| formula | space group | case | functional | average volume per atom [Å^3/atom] | expt. |
|---|---|---|---|---|---|
| CuAl5 | P-3m1 | -3% [0001] uniaxial strain | r²SCAN | 15 | - |
| rutile (titanium(IV) oxide) | - | - | PBE | 11 | volume = 10.38 Å³/atom (diffraction) |